We ran DFT (PBE) on Hf4B2O11 in P1 and found that its average volume per atom is 13 Å3/atom.

We ran r²SCAN+rVV10 on nickel fluoride in R-3m and found that its average volume per atom is 11 Å3/atom. In the lab, NiF2 (P42/mnm) shows a volume of 11.11 Å³/atom (diffraction).

When Rh2TeBr4Cl in P-1 is calculated with r²SCAN+D4, the average volume per atom is 25 Å3/atom.

We ran DFT (r2SCAN) on LuIrBe in Imm2 and found that its average volume per atom is 16 Å3/atom.

We ran DFT (PBE) on TaVB4 in Immm and found that its average volume per atom is 9 Å3/atom.

When strontium thorate in Pnma is calculated with DFT (r2SCAN), the average volume per atom is 17 Å3/atom.

We ran DFT (r2SCAN) on Ba2Fe3O6Te in P42/mmc and found that its average volume per atom is 21 Å3/atom.

When K2HfAs2 in Ibam is calculated with r²SCAN+rVV10, the average volume per atom is 33 Å3/atom.